DFT results

compound & space group & case & method & remark & calculated electronic band gap [eV] & expt. \\
\hline
In$_3$AlP$_3$As & Cm & biaxially strained by +1.2% in the (010) plane & LDA & - & 0.6 & - \\
CoNiP & P4/nmm & biaxially strained by +3% in the (100) plane & HSE & - & 0.0 & - \\
Zn$_8$SeTe$_7$ & Pmm2 & +2.4% [100]/[001] shear strain & vdW-DF & - & 1.2 & - \\
Ga$_4$Al$_3$P$_6$As & R3m & biaxially strained by +1% in the (10$\bar{1}$0) plane & GGA-PBEsol & - & 1.1 & - \\
Ge$_3$Cl$_8$ & F$\bar{4}$3c & at a pressure of 2 GPa & HSE06+D3(BJ) & - & 4.9 & - \\
SnTeS$_4$ & P2/m & +3% [100]/[010] shear strain & evGW@r²SCAN & - & 1.4 & - \\
Hf$_6$PtAl$_2$ & P$\bar{6}$2m & +1.6% strain along [1$\bar{1}$00], no Poisson relaxation & r²SCAN & - & 0.0 & - \\
AcCd2BiO6 & R3 & -1.2% biaxial strain in the (0001) plane & GGA-PBEsol & - & 0.8 & - \\
Ba$_4$Au$_2$SbP & P2/m & - & PBE0-1/3 & - & 1.6 & - \\
Sr$_3$MoO$_6$ & P2$_1$/c & at a pressure of 6 GPa & HSE & - & 3.8 & - \\
C$_2$N$_2$S$_3$ & Pnma & at a pressure of 8 GPa & rev-vdW-DF2 & - & 2.0 & - \\
Rb$_2$MoOCl$_5$ & I4mm & biaxially strained by +2% in the (110) plane & DD-r²SCANH & - & 4.7 & - \\
Nb$_3$MoRu$_2$ & P4/mmm & +2% biaxial (001) strain at constant perpendicular cell length & GGA-PBEsol & - & 0.0 & - \\
Tl$_5$HF$_4$ & C2/m & - & GGA-PBEsol & - & 0.7 & - \\
ReF6 & R-3 & at 2 GPa & HSE06+D3(BJ) & - & 1.8 & - \\
rock-salt GaP & - & - & TPSS & - & 0.0 & GaP (F-43m): band gap 2.24 eV (300 K) \\
KLiNb$_2$O$_6$ & Amm2 & - & GGA-PBEsol & - & 2.1 & - \\
ZnSnGePAs & P1 & +2% biaxial (001) strain at constant perpendicular cell length & revTPSS & doubtful: the gap is so narrow that the bands may be crossed or inverted & 0.0 & - \\
Ti5Se4 & I4/m & at 7.5 GPa & HSE12 & - & 0.0 & - \\
Hg4ZnS4Se & R3m & - & GGA-PBEsol & - & 0.0 & - \\
marcasite CoN$_2$ & - & - & HSE12 & - & 0.0 & - \\
Mo$_4$GaC$_2$P & P$\bar{6}$m2 & - & SCAN+rVV10 & - & 0.0 & - \\
DyRbSe$_2$ & R$\bar{3}$m & - & HISS & doubtful: the run may have ended in a false, metastable or unconverged electronic or spin state & 0.0 & - \\
HfVS$_2$Se$_2$ & P$\bar{3}$m1 & - & HSE & doubtful & 0.4 & - \\
C$_{24}$H$_{14}$N$_2$O$_2$S$_2$ & P2$_1$/c & - & LDA & - & 0.7 & C24H14N2O2S2 (P21/c): optical gap 1.8 eV (film, UV-Vis absorption) \\
Y4Ta3NbO16 & C2 & on the lattice of Sc4Ta3NbO16 & HSE & - & 4.9 & - \\
Ga2TeS & P4/mmm & on the lattice of Al2TeS & HSEsol & - & 0.0 & - \\
MnAu$_6$Cd & C2/m & - & PBEsol+DMFT & - & 0.0 & - \\
Rb$_3$KIn$_4$Bi$_4$H$_4$ & R3m & - & r²SCAN & - & 0.2 & - \\
ScRhAuSn & I$\bar{4}$m2 & - & GGA-PBEsol & - & 0.0 & - \\
Y$_2$Ni$_6$AlTl$_3$ & C2/m & biaxially strained by +1% in the (100) plane & MS0 & - & 0.0 & - \\
Na$_2$H$_4$InO$_4$Cl & P4/nmm & - & DD-RSH-CAM & - & 7.7 & - \\